{"compound": "HfO2", "space_group": "Pca21", "method": "DFT-r2SCAN", "calculated bandgap [eV]": 5.02, "lab value": "HfO2 (phase not stated): band gap = 5.6 eV (approximate, gate dielectric)"}
{"compound": "As2KMg2Na", "space_group": "No. 99", "method": "DFT-PBEsol", "electron effective mass [m₀]": 0.13}
{"compound": "ordered Sn0.625Si0.375", "space_group": "No. 215", "method": "DFT-PBE", "lowest Γ-point phonon frequency excluding acoustic modes (imaginary reported as negative) [1/cm]": 51.41}
{"compound": "Mo4S4SeTe3", "space_group": "No. 6", "method": "PET-MAD-S 1.6 (machine-learned potential)", "remark": "doubtful: it includes the strain energy of another functional's geometry", "E_f [eV/atom]": -0.69}
{"compound": "diantimony tritelluride", "system": "freestanding sheet", "method": "PBE+D3", "E_vac − E_VBM [eV]": 4.99}
{"compound": "Al2RbZn2", "space_group": "No. 139", "method": "DFT (LDA)", "lowest Γ-point phonon frequency excluding acoustic modes (imaginary reported as negative) [1/cm]": 37.78}
{"compound": "As6GaIn5", "space_group": "No. 8", "system": "+4.5% shear strain between [001] and [010]", "method": "DFT-PBE", "nearest-neighbor distance averaged over all atoms [angstrom]": 2.595, "shortest In–X distance (X in the first shell) [angstrom]": 2.638, "longest In bond length in the first coordination shell [angstrom]": 2.709}
{"compound": "O6RuSr2Zr", "space_group": "No. 123", "method": "DFT-r2SCAN", "magnetic moment [μB per atom]": 0.21}
{"compound": "Ag3In3Li2", "space_group": "No. 8", "system": "+1.5% biaxial strain in the (001) plane", "method": "DFT-PBEsol", "remark": "doubtful: the k-mesh, or the interpolation on it, may be too coarse", "DOS near E_F (about ±0.2 eV) [states/eV per atom]": 0.309}
{"compound": "BaO6SrZr2", "space_group": "No. 123", "system": "-0.8% biaxial strain in the (110) plane", "method": "HSE06@PBE", "calculated min. direct gap [eV]": 5.348}
{"compound": "CdMn5Te6", "space_group": "No. 12", "method": "LAK", "DOS near E_F (about ±0.4 eV) [states/eV per atom]": 0.430, "near-E_F spin polarization [%]": 8.31, "largest atomic spin magnetic moment [μB]": 4.262}
{"compound": "palladium disulfide", "space_group": "No. 61", "system": "+1.6% biaxial strain in the (010) plane, other dimensions held", "method": "PBE+D3(BJ)", "DOS near E_F (about ±0.4 eV) [states/eV per atom]": 0.191, "ΔE vs. the undeformed cell [meV atom⁻¹]": 4.102, "half-trace of the in-plane stress tensor (compression negative) [GPa]": 2.303}
{"compound": "AsO8PSc2", "space_group": "No. 119", "system": "+3% uniaxial strain along [100]", "method": "DFT-PBE", "atomic volume [A^3/atom]": 11.7}
{"compound": "Fe2O6SrTi", "space_group": "No. 146", "method": "MACE-MPA-0 (machine-learned potential)", "lowest Γ-point phonon frequency excluding acoustic modes (imaginary reported as negative) [1/cm]": 109.6}
{"compound": "ordered Ge0.5Sn2.5N4", "space_group": "No. 6", "system": "+1% biaxial strain in the (001) plane", "method": "MACE-MPA-0 (machine-learned potential)", "ΔE vs. the undeformed cell [meV atom⁻¹]": 1.783, "half-trace of the in-plane stress tensor (compression negative) [GPa]": 1.754}
{"compound": "ordered GaTe0.5Se0.5", "space_group": "No. 186", "method": "rSCAN", "remark": "doubtful: it includes the strain energy of another functional's geometry", "E_f [eV/atom]": -0.54}
{"compound": "Co2Ni", "space_group": "No. 8", "system": "+2% uniaxial strain along [001]", "method": "DFT-PBEsol", "atomic volume [A^3/atom]": 10.4}
{"compound": "O2Sc2Se", "space_group": "No. 139", "method": "SevenNet-0 (machine-learned potential)", "bulk modulus [GPa]": 94}
{"compound": "In2AlN2As", "space_group": "P3m1", "method": "PW91", "remark": "doubtful: it includes the strain energy of another functional's geometry", "E_f [eV/atom]": -0.22}
{"compound": "HfSnTi2O8", "space_group": "P2", "method": "DFT-PBEsol", "lowest Γ-point phonon frequency excluding acoustic modes (imaginary reported as negative) [1/cm]": 106.0, "direction-averaged optical dielectric constant": 5.147, "n_∞ (orientational average)": 2.269}
{"compound": "ordered AlSb0.75P0.25", "space_group": "No. 215", "method": "MACE-MPA-0 (machine-learned potential)", "lowest Γ-point phonon frequency excluding acoustic modes (imaginary reported as negative) [1/cm]": 71.77}
{"compound": "Si3CGe2", "space_group": "Imm2", "system": "+4.5% biaxial strain in the (001) plane", "method": "DFT-PBEsol", "unit-cell parameter a [angstrom]": 3.761, "b lattice parameter [angstrom]": 11.43, "lattice parameter c [angstrom]": 4.962, "D_calc [g/cm3]": 3.760, "nearest-neighbor distance averaged over all atoms [angstrom]": 2.106, "shortest C–X distance (X in the first shell) [angstrom]": 1.920}
{"compound": "WVSi", "space_group": "I4mm", "method": "DFT-PBE", "D_calc [g/cm3]": 10.40, "nearest-neighbor distance averaged over all atoms [angstrom]": 2.636, "unit-cell parameter a [angstrom]": 3.198, "lattice parameter c [angstrom]": 8.208, "average nearest-neighbor distance at the 10-coordinate V site [angstrom]": 2.659}
{"compound": "alpha-titanium", "method": "DFT-r2SCAN", "atomic volume [A^3/atom]": 17.3, "lab value": "volume = 17.66 Å³/atom (diffraction)"}
{"compound": "ordered Mg0.5Zn0.5O", "space_group": "No. 156", "system": "+3% biaxial strain in the (0001) plane", "method": "DFT-PBEsol", "ΔE vs. the undeformed cell [meV atom⁻¹]": 11.18, "half-trace of the in-plane stress tensor (compression negative) [GPa]": 4.554}
{"compound": "N3NbTi2", "space_group": "No. 164", "system": "+2.4% biaxial strain in the (0001) plane", "method": "DFT-PBEsol", "atomic volume [A^3/atom]": 10.0}
{"compound": "MgPbSe2", "space_group": "P4mm", "system": "at 2 GPa", "method": "rVV10", "remark": "doubtful", "DOS near E_F (about ±0.2 eV) [states/eV per atom]": 0.040}
{"compound": "GeMg2N4Si", "space_group": "No. 7", "method": "DFT-PBE", "remark": "doubtful: it includes the strain energy of another functional's geometry", "E_f [eV/atom]": -0.88}
{"compound": "PbZnTe2", "space_group": "I4/mcm", "system": "at 2 GPa", "method": "DFT-PBE", "unit-cell parameter a [angstrom]": 7.910, "lattice parameter c [angstrom]": 7.061, "D_calc [g/cm3]": 7.934, "nearest-neighbor distance averaged over all atoms [angstrom]": 2.875, "shortest Te–X distance (X in the first shell) [angstrom]": 2.703, "longest Te bond length in the first coordination shell [angstrom]": 2.703}
{"compound": "ordered Sn0.75Si0.25O2", "space_group": "No. 71", "method": "revPBE", "polycrystalline shear wave velocity [km/s]": 3.552, "θ_D^el [K]": 517.7}
{"compound": "F2IRb", "space_group": "No. 166", "method": "DFT-PBEsol", "lowest Γ-point phonon frequency excluding acoustic modes (imaginary reported as negative) [1/cm]": -31.83}
{"compound": "AlBN2", "space_group": "P3m1", "system": "-1% biaxial strain in the (0001) plane", "method": "DFT-PBEsol", "remark": "without LO-TO splitting", "highest-frequency Γ mode without LO–TO splitting [1/cm]": 1148}